When CaLaCrVO$_6$ (Pc) is calculated with r2SCAN+U, the maximum local magnetic moment is 2.32 Bohr magnetons and the saturation magnetisation μ_0M_s is 0.00 T.

When Mn$_5$Al (P$\bar{3}$m1) is calculated with DFT-r2SCAN, the maximum local magnetic moment is 3.75 Bohr magnetons, the saturation magnetisation μ_0M_s is 0.48 T, the magnitude of the spin polarization at the Fermi level is 8 % and the E(lowest non-FM order) − E(FM) is -173 meV per magnetic atom.

We ran DFT-r2SCAN on FeCrO$_3$ (R$\bar{3}$) and found that its maximum local magnetic moment is 3.77 Bohr magnetons, its saturation magnetisation μ_0M_s is 0.47 T and its E(lowest non-FM order) − E(FM) is -208 meV per magnetic atom.

We ran DFT-r2SCAN on VCoIr (P2$_1$/m) and found that its maximum local magnetic moment is 1.69 Bohr magnetons, its saturation magnetisation μ_0M_s is 0.21 T and its magnitude of the spin polarization at the Fermi level is 37 %.

We ran DFT-r2SCAN on EuAgF4 (I41/amd) (remark: the magnetic order is undecided) and found that its maximum local magnetic moment is 6.03 Bohr magnetons, its saturation magnetisation μ_0M_s is 0.79 T and its E(lowest non-FM order) − E(FM) is 1 meV per magnetic atom.

When TlCrS$_2$ (R3m) is calculated with DFT-r2SCAN (remark: the magnetic order is undecided), the maximum local magnetic moment is 2.82 Bohr magnetons, the saturation magnetisation μ_0M_s is 0.42 T and the E(lowest non-FM order) − E(FM) is 1 meV per magnetic atom. When TlCrS2 (phase not stated) is measured, the saturation moment per atom is 0.497 μB (powder, 3 K).

We ran r2SCAN+U on Ni$_2$V$_4$O$_9$ (Cc) and found that its maximum local magnetic moment is 1.64 Bohr magnetons and its E(lowest non-FM order) − E(FM) is -34 meV per magnetic atom.

When K2NiF4-type K2CoF4 (I4/mmm) is calculated with DFT-HSE06, the maximum local magnetic moment is 2.64 Bohr magnetons, the saturation magnetisation μ_0M_s is 0.00 T and the E(lowest non-FM order) − E(FM) is -31 meV per magnetic atom.

When Cu$_2$VO$_5$ (Pnnm) is calculated with DFT-HSE06 (remark: the magnetic order is undecided), the maximum local magnetic moment is 0.76 Bohr magnetons and the saturation magnetisation μ_0M_s is 0.00 T.

When MgMo$_2$O$_4$ (Fd$\bar{3}$m) is calculated with r2SCAN+U, the maximum local magnetic moment is 1.75 Bohr magnetons, the saturation magnetisation μ_0M_s is 0.00 T and the E(lowest non-FM order) − E(FM) is -217.4 meV per magnetic atom.

When CoCu$_8$ (I4/mmm) is calculated with DFT-r2SCAN, the maximum local magnetic moment is 1.84 Bohr magnetons, the saturation magnetisation μ_0M_s is 0.00 T, the magnitude of the spin polarization at the Fermi level is 0.00 % and the E(lowest non-FM order) − E(FM) is -7 meV per magnetic atom.

We ran r2SCAN+rVV10 on 1T-VSe$_2$ (P$\bar{3}$m1) (remark: the magnetic order is undecided) and found that its maximum local magnetic moment is 1.23 Bohr magnetons, its saturation magnetisation μ_0M_s is 0.20 T, its magnitude of the spin polarization at the Fermi level is 83 % and its E(lowest non-FM order) − E(FM) is 3.2 meV per magnetic atom.

When Y2ScFeGe3 (C2/m) is calculated with DFT-r2SCAN, the maximum local magnetic moment is 2.53 Bohr magnetons, the saturation magnetisation μ_0M_s is 0.00 T, the magnitude of the spin polarization at the Fermi level is 0.00 % and the E(lowest non-FM order) − E(FM) is -89 meV per magnetic atom.

We ran DFT-PBEsol on CeCrN₂ (#62) and found that its maximum local magnetic moment is 1.50 Bohr magnetons, its saturation magnetisation μ_0M_s is 0.00 T, its magnitude of the spin polarization at the Fermi level is 0.00 % and its E(lowest non-FM order) − E(FM) is -55 meV per magnetic atom.

We ran DFT-r2SCAN on ScMn$_2$Ga$_5$ (I4/mmm) and found that its maximum local magnetic moment is 3.40 Bohr magnetons, its saturation magnetisation μ_0M_s is 0.00 T, its magnitude of the spin polarization at the Fermi level is 0.00 % and its E(lowest non-FM order) − E(FM) is -13 meV per magnetic atom.

When D019 Fe$_3$Sn is calculated with DFT-r2SCAN, the maximum local magnetic moment is 2.78 Bohr magnetons, the saturation magnetisation μ_0M_s is 1.64 T, the magnitude of the spin polarization at the Fermi level is 32 % and the E(lowest non-FM order) − E(FM) is 49 meV per magnetic atom. Measurements on Fe3Sn (P63/mmc) find an ordered moment of 2.27 μB (single crystal, for Fe, 2 K, SQUID saturation magnetisation per Fe) and a saturation magnetisation of 1.48 T (300 K).